First-principles data

## rhombohedral Ni$_{8}$Co$_{9}$La$_{2}$ [No. 166]
r2SCAN results
largest atomic moment: 1.91 μB
magnetisation: 0.90 T
size of the spin polarisation at Fermi level: 61 %
lead of parallel spins over the best other order: 110.2 meV per magnetic atom

## Ba2Fe2OTe2F2 [I4/mmm]
r2SCAN results
largest atomic moment: 3.29 μB
magnetisation: 0.00 T
lead of parallel spins over the best other order: -28 meV per magnetic atom

## Ta2CrCAs [Cmcm]
r2SCAN results
largest atomic moment: 2.16 μB
magnetisation: 0.00 T
size of the spin polarisation at Fermi level: 0.0 %
lead of parallel spins over the best other order: -85 meV per magnetic atom

## triclinic MnZnF$_{5}$ [No. 2]
r2SCAN results
largest atomic moment: 3.24 μB
magnetisation: 0.54 T
lead of parallel spins over the best other order: 1 meV per magnetic atom

## tetragonal MnBaSbF [No. 129]
PBE results
largest atomic moment: 3.78 μB
magnetisation: 0.00 T
lead of parallel spins over the best other order: -380 meV per magnetic atom
measured: ordered moment = 3.66 μB (for Mn, at 4 K, by neutron diffraction, on a powder)

## triclinic Mn$_{2}$NiSbO$_{6}$ [No. 1]
PBE+U results
largest atomic moment: 4.09 μB
magnetisation: 0.00 T
lead of parallel spins over the best other order: -15 meV per magnetic atom

## CoFeVO5 [P-1]
r2SCAN+U results
largest atomic moment: 3.96 μB
magnetisation: 0.39 T
lead of parallel spins over the best other order: -53 meV per magnetic atom

## MnGeO$_{3}$ ilmenite
r2SCAN+rVV10 results
largest atomic moment: 4.09 μB
magnetisation: 0.00 T
lead of parallel spins over the best other order: -60 meV per magnetic atom
measured: ordered moment = 4.6 μB (for Mn, 4.2 K, time-of-flight neutron powder diffraction)